1. MgNb2O6 (space group C2/m): HSE06 ΔE_f -2.77 eV atom⁻¹; vs experimental value: MgNb2O6 (Pbcn): formation enthalpy -2576 kJ/mol (powder, DSC heat of reaction of MgO with Nb2O5)
2. AgLaZnCa (space group P4mm, no. 99): r²SCAN+SOC ΔE_f -0.28 eV atom⁻¹
3. Mn₂Fr₂BrCl₅ (space group Amm2, no. 38): SCAN+rVV10 (remark: not the ground state; doubtful: it includes the strain energy of another functional's geometry) ΔE_f -1.90 eV atom⁻¹
4. Zn₄Cu₂Au₄ZrHf (space group C2/m, no. 12): r2SCAN ΔE_f -0.30 eV atom⁻¹
5. AlAuScLi (space group F4̄3m, no. 216): PET-OMat-S (machine-learned potential) ΔE_f -0.65 eV atom⁻¹
6. In₂Zn₂ScLu₃ (space group I4mm, no. 107): HSE06 ΔE_f -0.44 eV atom⁻¹
7. Mg₂CaP₂O₈ (space group P3̄, no. 147): HSE06 ΔE_f -2.89 eV atom⁻¹
8. Al₂SSe₂ (space group C2/m, no. 12): PET-MAD-S 1.6 (machine-learned potential) ΔE_f -1.03 eV atom⁻¹